{"formula": "AuK", "sg": "P63/mmc", "xc": "r2SCAN+rVV10", "E_form [eV atom⁻¹]": -0.26}
{"formula": "BiBr6K2", "sg": "P21/c", "xc": "r2SCAN+rVV10", "E_form [eV atom⁻¹]": -1.22}
{"formula": "NaO8V7", "sg": "Fmm2", "xc": "r2SCAN", "E_form [eV atom⁻¹]": -2.27}
{"formula": "AlCoLu", "sg": "R-3m", "case": "spin-unpolarized", "xc": "r2SCAN", "E_form [eV atom⁻¹]": -0.33}
{"formula": "LaLuOs4P4", "sg": "P4/mmm", "xc": "r2SCAN", "E_form [eV atom⁻¹]": -0.85}
{"formula": "Cl2Pd2Se", "sg": "Imm2", "xc": "r2SCAN+rVV10", "E_form [eV atom⁻¹]": -0.47}
{"formula": "VMn2SiB4", "sg": "Pmmm", "xc": "PBE", "E_form [eV atom⁻¹]": -0.50}
{"formula": "K3P11", "sg": "Pbcn", "xc": "HSE06", "E_form [eV atom⁻¹]": -0.37}
{"formula": "As2Hf3Te2", "sg": "R-3m", "xc": "r2SCAN+rVV10", "E_form [eV atom⁻¹]": -1.07}
{"formula": "Co2Fe3K5O10", "sg": "I-42d", "xc": "r2SCAN+U", "E_form [eV atom⁻¹]": -1.65}
{"formula": "Co3O6Re", "sg": "P-1", "xc": "r2SCAN+U", "E_form [eV atom⁻¹]": -1.43}
{"formula": "F6HgLuNa", "sg": "P-3", "xc": "PBE0", "E_form [eV atom⁻¹]": -3.04}
{"formula": "AlAs2LiMn", "sg": "P-4m2", "xc": "r2SCAN", "E_form [eV atom⁻¹]": -0.60}
{"formula": "CoZn", "sg": "P4/mmm", "xc": "r2SCAN", "E_form [eV atom⁻¹]": 0.01}
{"formula": "CaF6K2Ni", "sg": "Fm-3m", "xc": "r2SCAN", "E_form [eV atom⁻¹]": -3.17}
{"formula": "BeC4ScTi2", "sg": "Immm", "xc": "r2SCAN", "E_form [eV atom⁻¹]": -0.53}
{"formula": "wilhelmkleinite (As2Fe2H2O10Zn)", "xc": "r2SCAN+U", "E_form [eV atom⁻¹]": -1.52}
{"formula": "LiLu2O6Sb", "sg": "P1", "xc": "HSE06", "E_form [eV atom⁻¹]": -2.69}
{"formula": "F4Re", "sg": "Cmce", "xc": "r2SCAN+rVV10", "E_form [eV atom⁻¹]": -2.17}
{"formula": "H3MnN", "sg": "Pma2", "xc": "r2SCAN+rVV10", "E_form [eV atom⁻¹]": -0.22}
{"formula": "Cu2Te2Tl", "sg": "I4/mmm", "observed": "formation enthalpy = -92 kJ/mol, or -0.191 eV/atom (298 K, EMF)", "xc": "r2SCAN", "E_form [eV atom⁻¹]": -0.20}
{"formula": "C2Mg", "sg": "P42/mnm", "observed": "formation enthalpy = 87.85 kJ/mol (quoted from the NIST-JANAF tables)", "xc": "r2SCAN", "E_form [eV atom⁻¹]": 0.31}
{"formula": "Na2PdSe2", "sg": "Cmc21", "xc": "r2SCAN+rVV10", "E_form [eV atom⁻¹]": -0.93}
{"formula": "FeNi2Se4", "sg": "C2/m", "xc": "r2SCAN+rVV10", "E_form [eV atom⁻¹]": -0.35}